First-principles data

formula & space group & system & functional & calculated band gap [eV] & expt. \\
\hline
LiCu4AlO8 & F-43m & - & r2SCAN+U & 1.17 & - \\
TiGeNbTe4 & Pm & - & r2SCAN+rVV10 & 0.00 & - \\
CoCO3F & Pnma & - & r2SCAN+U+rVV10 & 2.48 & - \\
Al2Co3Mn3Y4 & P-6m2 & - & r2SCAN & 0.00 & - \\
ZrPbF8 & I-4m2 & - & HSE06 & 4.47 & - \\
Cr3VB8 & R-3m & - & HSE06 & 0.00 & - \\
RuCoSr3O6 & C2/c & - & r2SCAN+U & 0.70 & - \\
OsMg2TlO6 & P-31c & - & HSE06 & 2.19 & - \\
body-centered tetragonal ZnO & - & - & r2SCAN & 1.21 & ZnO (wurtzite, P63mc): band gap 3.35 eV (300 K, direct) \\
Sn2RhCr & P21 & - & r2SCAN & 0.00 & - \\
NiCO3·5H2O & P1 & - & HSE06 & 5.81 & - \\
Sb2S3 & Pmmn & non-spin-polarized & r2SCAN+rVV10 & 0.95 & Sb2S3 (antimonite, Pnma): band gap 1.7 eV \\
Ru2CaSe5 & P21 & - & r2SCAN & 1.09 & - \\
Rb2GeF6 & Cc & - & DD-RSH-CAM with spin-orbit coupling & 10.30 & - \\
Lu2B4O9 & C2 & - & HSE06 & 6.29 & - \\
Na7BiSn2O10 & C2 & - & HSE06 & 2.06 & - \\
ZrNiN2 & P4/mmm & - & r2SCAN & 0.00 & - \\
BaAlRhO4 & P3 & - & r2SCAN & 0.00 & - \\
V2IrO7 & C2/c & - & HSE06+D3 & 0.47 & - \\
PaRbS3 & Pnma & - & HSEsol & 2.73 & - \\
Nb4HfCa2O9 & P4/mmm & - & HSE06 & 0.00 & - \\
Sn3InSb & R-3m & - & r2SCAN+rVV10 & 0.00 & - \\
LiFe(SO4)F & P-1 & - & r2SCANh & 2.88 & - \\
GaMn3Cu2O8 & P43212 & - & HSE06 & 1.32 & - \\
Co2SrGeO6 & Ama2 & - & r2SCAN+U & 3.39 & - \\
YB3O6 & P-1 & - & HSE06 & 7.45 & - \\
TiTeF8 & P21/c & - & r2SCAN+rVV10 & 4.29 & - \\
Ba3ZrO5 & P63/mmc & - & r2SCAN & 2.31 & - \\
V4Nb4Sr5Na3O24 & C2 & - & r2SCAN & 0.00 & - \\
Au3HSe2O8 & C2/m & - & HSE06 & 2.07 & - \\
MoV2C3 & P63/mmc & - & r2SCAN & 0.00 & - \\
pyrochlore Zr2Bi2O7 & - & - & G0W0 with spin-orbit coupling & 3.65 & Zr2Bi2O7 (defect fluorite, Fm-3m): band gap 2.27 eV (powder, UV-Vis-NIR diffuse reflectance) \\